PBEsol gives alpha-germanium telluride(11-20) (film thickness 12.5 Å) an ionization potential of 4.7 eV.

PW91 gives β-lutetium pyrosilicate(110) (film thickness 15.9 Å) an ionization potential of 6.5 eV.

LDA predicts that scheelite-type NaO4I(001) (film thickness 11.4 Å) has an ionization potential of 8.5 eV.

r2SCAN gives an ultrathin sheet of WMoS2Se2 [Pm] (layer count 3) (remark: doubtful) an ionization potential of 5.9 eV.

TPSS predicts that the (010) surface of GeSe2 [Fdd2] (15.7 Å film) has an ionization potential of 5.9 eV.

PBE predicts that the (10-10) surface of magnesium sulfide (MgS) [P63mc] (film thickness 10.5 Å) has an ionization potential of 4.3 eV.

HSE06@PBE predicts that K2MgCl4(100) [I4/mmm] (film thickness 7.4 Å) has an ionization potential of 7.1 eV.

rev-vdW-DF2 predicts that an ultrathin sheet of 3R-molybdenum diselenide [R3m] (layer count 4) (remark: doubtful) has an ionization potential of 4.9 eV.

PBE gives In2PSb(11-20) [R3m] (film thickness 4.4 Å) an ionization potential of 5.1 eV.

PBE gives Cd2SSe(11-20) [P3m1] (film thickness 6.4 Å) an ionization potential of 5.9 eV.

PBEsol predicts that the (001) surface of hafnium diselenide (HfSe2) [P21/c] (film thickness 9.9 Å) has an ionization potential of 5.3 eV.

PBE+D3(BJ) gives the (110) surface of zinc-blende GaSb [F-43m] (17.3 Å film) an ionization potential of 4.5 eV. Experiment gives the (110) surface of GaSb (F-43m) an ionisation energy of 4.76 eV (single crystal, (110) face, photoelectric threshold).

PBE predicts that InGaP2(100) [Pmn21] (film thickness 8.0 Å) has an ionization potential of 5.5 eV.

PBE gives a (11-20)-oriented slab of In2SbBi (approximately 7 Å thick, {110} in cubic notation, with phosphorus replacing the outermost bismuth) an ionization potential of 4.8 eV.

rev-vdW-DF2 gives an ultrathin sheet of 2H-tungsten disulfide (layer count 3) an ionization potential of 5.4 eV. When WS2 (R3m) is measured, the ionisation energy is 5.74 eV (film, 1 layer).

PBE+D3 predicts that an ultrathin sheet of hexagonal gallium telluride (layer count 1) has an ionization potential of 5.3 eV. In experiments on GaTe (C2/m), the ionisation energy is 4.95 eV.

rSCAN predicts that an ultrathin sheet of PtTeS has an ionization potential of 5.2 eV.

HSE06@PBE predicts that Zn2SeTe(11-20) [P3m1] (film thickness 6.1 Å) has an ionization potential of 6.1 eV.

rev-vdW-DF2 predicts that an ultrathin sheet of GeSiO3 [R-3] (layer count 2) has an ionization potential of 5.7 eV.

LDA predicts that an ultrathin sheet of InGaSeTe [Cm] (layer count 1) (remark: doubtful) has an ionization potential of 5.5 eV.

LDA gives an ultrathin sheet of In2SeS [R3m] (layer count 1) (remark: doubtful) an ionization potential of 6.5 eV.

HSE06@PBE predicts that an ultrathin sheet of BiSbTe3 [P2/m] (layer count 2) has an ionization potential of 4.9 eV.

PBEsol+D3(BJ) predicts that a sheet of In6TeSSe4 [Cm] (1 layer) (remark: doubtful) has an ionization potential of 5.3 eV.

HSE06 predicts that an ultrathin sheet of Janus SnSSe (layer count 3) (remark: doubtful) has an ionization potential of 6.2 eV.